Calculated properties

crystal, symmetry, system, functional, remark, result, measured
chalcopyrite CuGaSe2, I-42d, -, r2SCAN, doubtful: it includes the strain energy of another functional's geometry, enthalpy of formation -0.57 eV per atom, formation enthalpy = -316.6 kJ/mol
Ge2Sb2Te5, Cm, "(010) surface, 9.0 Å film", HSE06, -, computed direct band gap 0.174 eV, "bulk Ge2Sb2Te5 (alloy, P-3m1): optical gap = 0.57 eV (optical measurement)"
tetragonal AlBP₂, "P-4m2, No. 115", -, LDA, -, highest Gamma-point phonon wavenumber of the calculated cell 674.0 cm^-1, -
monoclinic GeSi₂N₄, "Pm, No. 6", "neutral vacancy on the nitrogen sublattice (VN) (site 5 of 8), relative to the pure elements, supercell of 28 atoms", PET-OMat-S (machine-learned potential), -, E_form 4.87 eV, -